[DFT-r2SCAN] AlBiO₃ in R3̄c: mean atomic volume = 10.8 A^3/atom
[CHGNet 0.3.0 (machine-learned potential)] AlRe₂V in F4̄3m, +1.5% uniaxial deformation along [001]: mean atomic volume = 14.3 A^3/atom
[DFT-PBEsol] HgIn in R3̄m: mean atomic volume = 24.4 A^3/atom; vs measured: volume = 24.12 Å³/atom (diffraction)
[PET-OMAD-S (machine-learned potential)] Ag₂AuSn in Pmm2, ε_biax = -1.6% in the (010) plane: mean atomic volume = 18.5 A^3/atom